Simulation summary

compound	space group	system	functional	remark	net magnetic moment μ [μB per atom]	experiment
fct PtCo	-	-	PBE	-	1.09	net moment = 1.2 μB/atom
SnGd3Ge4	P-62c	-	PBE+U	-	0.00	-
Co2ThGe2	P4/nmm	-	PBEsol	-	0.04	-
InAsNi2O6	R3	-	PBEsol	-	0.00	-
vanadium(IV) oxide	Fm-3m	under 3 GPa pressure	PBE	-	0.33	-
VSnO4	Cmmm	-	revTPSS	-	0.17	-
Mn3Se2	P4mm	-	PBEsol	-	1.17	-
BaSrMnWO6	F-43m	at 4 GPa	r²SCAN	doubtful: the k-mesh, or the interpolation on it, may be too coarse	0.42	-
VPtSi	P63/mmc	ε_biax = -0.75% in the (0001) plane	PBEsol	-	0.13	-
FeTaS4	P-6m2	-1.5% biaxial strain in the (0001) plane	PBE+D3(BJ)	doubtful	0.24	-
CuGdCaO4	I4mm	-	PBEsol	-	1.00	-
WVN2	P4/mmm	at the lattice parameters of TiWN2	rSCAN	-	0.36	-